First-principles data

InAuS3 (space group C2/c) (biaxially strained by -1.2% in the (100) plane) was studied in GGA-PBE, where its volume equals 22.7 Å³/atom.

AlGa4PAs4 (space group Cm) was studied in SevenNet-l3i5+D3(BJ) (machine-learned potential), where its volume equals 22.3 Å³/atom.

Sc2Ge2Te5 (space group P-3m1) was studied in LDA, where its volume equals 26.6 Å³/atom.

Gd2SCl4 (space group C2/c) was studied in PBE+U, where its volume equals 24.4 Å³/atom.

2H-WS2 was studied in optB88-vdW, where its volume equals 18.3 Å³/atom. Experiment gives it a volume of 17.68 Å³/atom (diffraction).

Mg2CdZn3O6 (space group Cm) (-0.5% biaxial strain in the (001) plane) was studied in MACE-MPA-0 (machine-learned potential), where its volume equals 13.0 Å³/atom.

Within GFN1-xTB (tight binding), Ga6NP5 (space group C222) (biaxially strained by -1.2% in the (001) plane) is found to have a volume of 20.6 Å³/atom.

Within CHGNet 0.3.0 (machine-learned potential), CuGe3Te4 (space group Cmmm) (uniaxially strained by +0.8% along [001]) is found to have a volume of 25.4 Å³/atom.

Within SevenNet-0 (machine-learned potential), CuAuSn8 (space group C222) is found to have a volume of 25.5 Å³/atom.

Within GGA-PBE, rutile GeO2 (space group P42/mnm) (+1% biaxial strain in the (001) plane) is found to have a volume of 9.9 Å³/atom. As measured, unstrained GeO2 (P42/mnm) has a volume of 9.20 Å³/atom (diffraction).

Hg2ZnS2Se (space group P3m1) (-1% uniaxial strain along [1-100]) was studied in GGA-PBE, where its volume equals 25.6 Å³/atom.

Within PET-MAD-S 1.6 (machine-learned potential), ordered Mg0.5Zn0.5Se0.75Te0.25 (space group P3m1) is found to have a volume of 26.1 Å³/atom.

Within CHGNet 0.3.0 (machine-learned potential), rutile NbO2 (space group P42/mnm) is found to have a volume of 12.2 Å³/atom. In the lab, NbO2 (I41/a) shows a volume of 11.71 Å³/atom (diffraction).

BN (space group Fmm2) was studied in r2SCAN+rVV10, where its volume equals 8.9 Å³/atom. When BN (F-43m) is measured, the volume is 5.91 Å³/atom (diffraction).

ZnIn2Se4 (space group Fd-3m) was studied in GGA-PBEsol, where its volume equals 24.5 Å³/atom. In the lab, ZnIn2Se4 (I-4) shows a volume of 26.60 Å³/atom (diffraction).

Within PET-OMat-S (machine-learned potential), Li2PdP2O7 (space group Imma) is found to have a volume of 13.0 Å³/atom. Experiment gives it a volume of 11.42 Å³/atom (diffraction).

Fe3Mn (space group R-3m) was studied in MEAM (force field), where its volume equals 11.9 Å³/atom.

Ca6P3Br2Cl (space group P31m) was studied in r²SCAN, where its volume equals 29.8 Å³/atom.

Within GGA-PBEsol, TiSnS4 (space group Cmmm) is found to have a volume of 21.0 Å³/atom.

cubic SrSnO3 (space group Pm-3m) (under 5 GPa pressure) was studied in PET-OMat-S (machine-learned potential), where its volume equals 13.5 Å³/atom. When SrSnO3 (Pnma) at ambient pressure is measured, the volume is 13.13 Å³/atom (diffraction).

Within GGA-PBE, Sc2GaN3 (space group P-3m1) (biaxially strained by +1% in the (0001) plane) is found to have a volume of 11.1 Å³/atom.

InGaAs2 (space group Cm) was studied in LDA, where its volume equals 24.8 Å³/atom.

YScAlN3 (space group P3m1) (biaxially strained by +0.5% in the (0001) plane) was studied in GGA-PBEsol, where its volume equals 11.3 Å³/atom.

ordered Ge0.5Si0.5O2 (space group C2221) was studied in GGA-PBE, where its volume equals 16.0 Å³/atom.